Interstitial He in LaNi4Si in Cmmm was studied in DFT-r2SCAN, where its binding energy of one added He atom equals -2.07 eV, its volume that one added He atom takes up equals 5.0 Å³ and its change of the cell's net moment with one He atom added equals 0.00 μB.

anti-Ruddlesden–Popper Ca₄As₂O was studied in DFT-r2SCAN, where its shear modulus equals 46 GPa and its Young's modulus equals 111 GPa.

MgSbF₅ in Pnma was studied in a hybrid's calculation of manganese's light (HSE06 ΔSCF on r2SCAN+U's structure, scaled to measurement), where its energy of Mn²⁺'s emission equals 2.089 eV.

Within DFT-HSE06, monoclinic Gd₂MoO₆ is found to have a calculated least direct gap of 3.46 eV. As measured, it has a band gap of 3.28 eV (powder, absorption edge from reflection spectrum).

The (010) surface of AgCu2PS4 in Pmn21 was studied in the study of adsorption in HSE06+D4 (starting from r2SCAN's structures) (remark: at this coverage), where its adsorption energy of H by HSE06+D4 equals 1.19 eV.

the YRh₁₆Pt₇(001) surface in Cm was studied in DFT-r2SCAN, where its surface energy equals 2.11 J/m².

LaSiO₃F in P6̄2c was studied in DFT-r2SCAN, where its electronic permittivity by r2SCAN equals 3.11.

the Ge₂Te₃(001) surface in P1 was studied in DFT-r2SCAN, where its surface energy equals 0.04 J/m².

Within DFT-r2SCAN, SmCuO₂ in R3̄m is found to have a shear modulus of 31 GPa and a Young's modulus of 87 GPa.

A neutral v_Zn center in ZnGeO₃ ilmenite was studied in DFT-r2SCAN, where its change of the net moment by a vacancy equals 1.88 μB.

Within the study of a defect in DD-RSH-CAM (with r2SCAN+rVV10's lattice and size correction), a Hᵢ center in BiAs₂S₄ in P1 is found to have a defect's donor level by DD-RSH-CAM, below the conduction-band bottom of 0.65 eV, a defect's acceptor level by DD-RSH-CAM, above the valence-band top of 1.28 eV, a defect's deepest level by DD-RSH-CAM, from the nearer band edge of 0.65 eV and a formation energy of interstitial H⁺ at the valence-band top, from H2 gas, by DD-RSH-CAM of -0.45 eV.

Within DFT-r2SCAN, DyAsTe in Pnma is found to have a bulk modulus of 71 GPa.

ZrRh in Cmcm was studied in DFT-r2SCAN, where its net magnetic moment equals 0.00 μB per atom.

Within r2SCAN+rVV10, the (010) surface of BaPtBi in Pnma is found to have a surface energy of 0.73 J/m².

Cu₂HgGeTeSe₃ in Cm was studied in DFT-HSE06, where its calculated least direct gap equals 0.48 eV, its density equals 6.41 g/cm³ and its energy above competing phases equals 16 meV/atom.

Within DFT-r2SCAN, the (112) surface of PrRhIn2 in Cmcm is found to have a surface energy of 0.99 J/m².